Calculated properties

When AlSH (space group P-6m2) is calculated with DFT-PBEsol, the mean atomic volume is 10.9 A^3/atom. When ScTaNb (space group P3m1) is calculated with sX-LDA, the density of states within about 0.2 eV of the Fermi energy is 1.012 states/eV per atom and the mean Fermi velocity ⟨vF⟩ is 3.477 10⁵ m/s. In experiments on Ba2Si3O8 (P21/c), the static permittivity is 8.2 (polycrystal, 98.6% dense, Hakki-Coleman resonator). We ran DFT-r2SCAN on dibarium trisilicate (Ba2Si3O8) (space group P21) and found that its low-frequency dielectric constant is 8.3. We ran DFT-r2SCAN on CaY2Pt3 (space group P4/mmm) (same cell size and shape as CaSc2Pt3) and found that its density of states within about 0.2 eV of the Fermi energy is 0.411 states/eV per atom.